Calculated properties

Na4CdZnSn2 (C2/m) / PBEsol / compression modulus 21 GPa
Zn2Hg2SSe3 (#160) / mBJ / direction-averaged hole mass mh (harmonic mean) 0.336 m_e
MgCu2SnS4 (#111) / rSCAN (remark: doubtful) / CBM effective mass 0.31 m_e
MnNiF6 (#148) / PBEsol / mean atomic volume 12 A^3/atom
BAs (#136) / PBEsol / CBM effective mass 0.37 m_e
PtNb2S6 (#12), at a pressure of 3 GPa / rev-vdW-DF2 / density of states within about 0.2 eV of the Fermi energy 0.160 states/eV per atom
huntite-type YAl3B4O12, at a pressure of 16 GPa / HSE12s / calculated energy band gap 7.9 eV [experiment: YAl3B4O12 (R32) at ambient pressure: optical gap = 7.5 eV (ultraviolet transmission cutoff)]
Cs2TlCl5 (#107) / LDA / direction-averaged hole mass mh (harmonic mean) 1.603 m_e / modulus of rigidity (Hill average) 5.32 GPa / Young's modulus E in the Hill approximation 14.61 GPa / elastic stiffness coefficient c11 24.90 GPa / elastic stiffness coefficient c12 13.79 GPa